Simulation summary

Compound & Symmetry & Case & Theory & Remark & Volume [Å³ per atom] & experiment \\
\hline
ordered Hf$_{0.25}$Ti$_{0.75}$Ge & Pmmm, orthorhombic & - & DFT (PBEsol) & - & 16.2 & - \\
Rh$_{7}$Au & Fm-3m, cubic & - & HSE12 & - & 13.9 & - \\
fluorite CaF$_{2}$ & - & -1% [111] uniaxial strain & hybrid DFT (HSE06) & - & 13.6 & unstrained CaF2 (Fm-3m): volume = 13.50 Å³/atom (100 K, diffraction) \\
Ni$_{5}$Co$_{6}$Nb & Cmmm, orthorhombic & - & DFT (r2SCAN) & doubtful & 11.4 & - \\
WHfO$_{4}$ & P4/nmm, tetragonal & (001) in-plane biaxial strain of +1% & DFT (r2SCAN) & - & 10.4 & - \\
Y$_{8}$AsP$_{3}$Sb$_{4}$ & I4/mmm, tetragonal & - & hybrid DFT (HSE06) & - & 26.5 & - \\
Co$_{2}$Gd$_{2}$B$_{3}$C & P1, triclinic & at 6 GPa & DFT (r2SCAN) & - & 12.8 & - \\
Co2 P2 Sm1 & I4/mmm, #139 & ε_[001] = +0.8%, uniaxial & DFT (PBEsol) & - & 14.0 & - \\
InNi$_{8}$Ca$_{3}$ & R3m, rhombohedral & at 15 GPa & DFT (r2SCAN) & - & 13.2 & - \\
Ti$_{7}$Hf$_{2}$C$_{6}$ & P1, triclinic & - & DFT (r2SCAN) & - & 12.8 & - \\
antiperovskite Ba3SnO & Pm-3m & - & N12 & - & 31.7 & volume = 32.34 Å³/atom (diffraction) \\
Sn$_{4}$PtS$_{8}$Se$_{2}$ & P3m1, trigonal & - & r2SCAN+rVV10 & - & 22.8 & - \\
MoSrS$_{4}$ & I4$_{1}$/amd, tetragonal & - & LAK & - & 29.6 & - \\
Sc$_{5}$CsS$_{8}$ & C2/m, monoclinic & - & DFT (PBEsol) & - & 22.2 & - \\
Zn$_{4}$AuHf & P6/mmm, hexagonal & -2.4% [0001] uniaxial strain & OFR2 & - & 15.3 & - \\
Al$_{3}$Co$_{2}$Ti$_{3}$ & P-62m, hexagonal & - & vdW-DF3-opt2 & - & 14.4 & - \\
Au$_{3}$Mn$_{2}$ & I4/mmm, tetragonal & (001) in-plane biaxial strain of +1% & MACE-MPA-0 (machine-learned potential) & - & 17.2 & - \\
Pd$_{8}$Hf & I4/mmm, tetragonal & - & DFT (PBEsol) & - & 15.0 & - \\
HgGeBi2 & I-42d & - & DFT (PBEsol) & - & 34.4 & - \\
Cd6Zn4SeSTe8 & P1 & biaxial ε_∥ = -1%, (001) plane & Stillinger-Weber (force field) & - & 29.7 & - \\
Bi$_{2}$SbS$_{2}$ & C2/m, monoclinic & - & DFT (r2SCAN) & - & 29.1 & - \\
Cu3AgZn2Si2Te8 & C2 & -0.5% biaxial strain in the (010) plane & DFT (PBEsol) & - & 26.7 & - \\
full-Heusler GaCo$_{2}$Zr & Fm-3m, cubic & (001) in-plane biaxial strain of +2% & DFT (LDA) & doubtful & 13.1 & - \\
B2 RuTa & - & at 3 GPa & PET-OMAD-S (machine-learned potential) & - & 15.3 & RuTa (Pm-3m) at ambient pressure: volume = 16.19 Å³/atom (diffraction) \\